Simulation summary

SrZn2O3 (space group Immm)
functional: MS1
E<sub>form</sub>: -1.87 eV atom⁻¹

rock-salt CrC, (110) biaxial strain, ε = +1.6%
functional: r²SCAN
remark: without LO-TO splitting
highest optical phonon frequency at Γ: 446 cm-1

CaHfAu<sub>2</sub> (space group P4/mmm, no. 123)
functional: WC
DOS near E<sub>F</sub> (about ±0.2 eV): 0.803 states/eV per atom
mean carrier speed at the Fermi energy: 3.780 10⁵ m/s

ordered PbSe<sub>0.25</sub>Te<sub>0.75</sub> (space group P4/mmm, no. 123)
functional: r²SCAN
a: 4.564 Å
length of lattice vector c: 12.91 Å
calculated density: 7.969 g/cc
mean nearest-neighbour distance: 3.181 Å

Pb2Fe2OS2F2 (space group I4/mmm), -2% biaxial strain in the (001) plane
functional: r²SCAN
a: 3.913 Å
length of lattice vector c: 19.03 Å
calculated density: 7.343 g/cc
mean nearest-neighbour distance: 2.345 Å
minimum first-shell distance around O: 1.956 Å
largest O–ligand distance in the first coordination shell: 1.956 Å

BaGaH<sub>5</sub> (space group P2<sub>1</sub>, no. 4)
functional: MACE-MPA-0+D3(BJ) (machine-learned potential)
E<sub>form</sub>: -0.36 eV atom⁻¹

B<sub>4</sub>PNSb<sub>2</sub> (space group R3m, no. 160)
functional: HSE06
DOS near E<sub>F</sub> (about ±0.2 eV): 0.057 states/eV per atom

Sc<sub>4</sub>N<sub>2</sub>O<sub>3</sub> (space group C2/m, no. 12)
functional: r²SCAN
avg. 1NN shell distance (Sc site): 2.143 Å

Ba2RuH6 (space group Fm-3m)
functional: HSE06
calculated bandgap: 3.15 eV

Sc<sub>2</sub>AlN<sub>3</sub> (space group Immm, no. 71)
functional: LDA
calculated bandgap: 0.37 eV

GaSb-I, +3.6% shear deformation between [001] and [110]
functional: PET-MAD-S 1.6 (machine-learned potential)
remark: without LO-TO splitting
highest optical phonon frequency at Γ: 226 cm-1
measured: unstrained GaSb (zinc blende, F-43m): highest zone-centre phonon 225.6 cm⁻¹ (Raman scattering)

NiAsSe (space group Pmn2<sub>1</sub>, no. 31)
functional: GGA-PBEsol
E<sub>form</sub>: -0.34 eV atom⁻¹

InAl2N3 (space group I-4m2), at 20 GPa
functional: PET-OMat-S (machine-learned potential)
average κ<sub>L</sub> at 300 K: 106.3 W/(m·K)
κ<sub>L</sub> (⊥ c, 300 K): 133.9 W/(m·K)
mean κ<sub>lat</sub> of the monoisotopic crystal at T = 300 K: 107.2 W/(m·K)

Sb2O2Se (space group I4/mmm)
functional: r²SCAN
calculated density: 6.981 g/cc
mean nearest-neighbour distance: 2.435 Å
a: 3.777 Å
length of lattice vector c: 11.82 Å
average distance from the Sb site to its 4 nearest neighbors: 2.247 Å

ZrIr<sub>5</sub>P (space group P4/mmm, no. 123)
functional: PET-MAD-S 1.6 (machine-learned potential)
elastic modulus C<sub>44</sub>: 98.57 GPa
isotropic Poisson ratio (VRH): 0.279
polycrystalline P-wave velocity: 4.976 km/s
transverse acoustic velocity v<sub>T</sub> in polycrystalline form: 2.757 km/s
θ<sub>D</sub> from elastic constants: 369.9 K

K<sub>2</sub>YO<sub>6</sub>Cl (space group Fm-3m, no. 225)
functional: r2SCAN+D3(BJ)-ATM
E<sub>form</sub>: -1.25 eV atom⁻¹

BaCu<sub>2</sub>Si (space group R-3m, no. 166)
functional: r²SCAN
DOS near E<sub>F</sub> (about ±0.2 eV): 0.403 states/eV per atom
mean carrier speed at the Fermi energy: 5.874 10⁵ m/s
direction-averaged ω<sub>p</sub>: 4.569 eV
Drude ħω_p (ab-plane component): 5.265 eV
c-axis Drude plasma frequency: 2.678 eV
(ρλ)_avg over directions: 17.14 10⁻¹⁶ Ω m²

AgTlI<sub>2</sub> (space group I4/mcm, no. 140), at p = 4 GPa
functional: HSE06
mean atomic volume: 30.2 Å3/atom
measured: AgTlI2 (I4/mcm) at ambient pressure: volume 33.30 Å³/atom (diffraction)

RuPt3 (space group Pm-3m)
functional: GGA-PBEsol
remark: without LO-TO splitting
highest optical phonon frequency at Γ: 200 cm-1

ordered Si<sub>0.5</sub>Sn<sub>0.25</sub>Ge<sub>0.25</sub> (space group Cc, no. 9)
functional: HSE06
calculated lowest direct bandgap: 1.052 eV

CdP<sub>2</sub> (space group P6<sub>3</sub>/mmc, no. 194)
functional: LDA
remark: doubtful: it relaxed to a cell whose proportions differ from the given one's by over 8%
E<sub>form</sub>: 0.10 eV atom⁻¹

CuIr<sub>3</sub> (space group Cmmm, no. 65), +2.4% axial strain along [100] at fixed cross-section
functional: HSE06
DOS near E<sub>F</sub> (about ±0.2 eV): 1.027 states/eV per atom
mean carrier speed at the Fermi energy: 4.231 10⁵ m/s
E(ε) − E(0): 11.34 meV/atom
uniaxial stress (tension positive): 10.58 GPa

ordered Sr<sub>0.5</sub>Ca<sub>0.5</sub>IrFeGe<sub>2</sub> (space group C222, no. 21)
functional: SevenNet-l3i5 (machine-learned potential)
bulk modulus: 78 GPa

BaSi<sub>2</sub> (space group P4<sub>3</sub>32, no. 212)
functional: HSE06
calculated bandgap: 0.38 eV
measured: BaSi2 (orthorhombic BaSi2 type, Pnma): band gap 1.3 eV (300 K, indirect)

TiSn (space group P6<sub>3</sub>/mmc, no. 194)
functional: r²SCAN
a: 3.916 Å
length of lattice vector c: 6.695 Å
calculated density: 6.221 g/cc
mean nearest-neighbour distance: 2.813 Å

Li<sub>3</sub>YAs<sub>2</sub> (space group C2/m, no. 12)
functional: HSE06
mean atomic volume: 17.3 Å3/atom

MnCoRhSn (space group Pmmm, no. 47)
functional: MACE-MPA-0 (machine-learned potential)
remark: without LO-TO splitting
highest optical phonon frequency at Γ: 240 cm-1

NaLi<sub>2</sub>As (space group Fm-3m, no. 225)
functional: HSE06
calculated lowest direct bandgap: 2.482 eV

Mg<sub>2</sub>Rh<sub>4</sub>AlSi (space group P4/mmm, no. 123)
functional: MACE-MPA-0 (machine-learned potential)
elastic modulus C<sub>44</sub>: 88.34 GPa
isotropic Poisson ratio (VRH): 0.281
polycrystalline P-wave velocity: 6.108 km/s
transverse acoustic velocity v<sub>T</sub> in polycrystalline form: 3.369 km/s
θ<sub>D</sub> from elastic constants: 464.8 K

InSbTeSSe (space group Pm, no. 6)
functional: rSCAN
harmonic mean of the directional hole effective masses: 0.486 m_e

WPd<sub>3</sub> (space group I4/mmm, no. 139), at p = 5 GPa
functional: SG4
remark: without LO-TO splitting
highest optical phonon frequency at Γ: 239 cm-1

ordered Al<sub>0.5</sub>In<sub>0.5</sub>P<sub>0.25</sub>As<sub>0.25</sub>Sb<sub>0.5</sub> (space group Cm, no. 8), -1.5% axial strain along [100] at fixed cross-section
functional: r²SCAN
E(ε) − E(0): 2.312 meV/atom
uniaxial stress (tension positive): -1.780 GPa